When the (100) surface plane of copper diselenide (CuSe2) (Pnnm) (15.0 Å film) is calculated with r2SCAN+rVV10, the theoretical bandgap energy is 0.00 eV. In experiments on bulk CuSe2 (phase not stated), the band gap is 0 eV (a metal, no gap). We ran HSE06 on an ultrathin sheet of Bi2ScSbSe2Te4 (Pm) (1 layer) and found that its theoretical bandgap energy is 1.36 eV. When SiGeO4 (F-43m) is calculated with PBE+D3(BJ), the theoretical bandgap energy is 4.28 eV. When SnGeO4 (I41md) is calculated with HSEsol, the theoretical bandgap energy is 2.80 eV. When a (110)-oriented Ti2MoAl surface (Fm-3m) (4.4 Å film) is calculated with LDA, the theoretical bandgap energy is 0.00 eV. We ran SCAN on HfSn2N4 (P21/m) and found that its theoretical bandgap energy is 1.21 eV. We ran HSE06@PBE on a (110)-oriented rutile-type zinc fluoride surface (6.7 Å film) and found that its theoretical bandgap energy is 5.83 eV. Experimentally, bulk ZnF2 (P42/mnm) has a band gap of 7.0 eV. We ran RPBE on HfSnGeSiO8 (P-1) and found that its theoretical bandgap energy is 1.75 eV. When InGaAlAs3 (Imm2) is calculated with HSE06@PBE, the theoretical bandgap energy is 1.21 eV. We ran PBE on periclase (magnesium oxide) and found that its theoretical bandgap energy is 4.47 eV. As measured, it has a band gap of 7.8 eV. When In2PO5 (P-1) is calculated with LDA, the theoretical bandgap energy is 2.40 eV. We ran PBE on the (010) surface of Nb2CN (C2/m) (7.9 Å film) and found that its theoretical bandgap energy is 0.00 eV.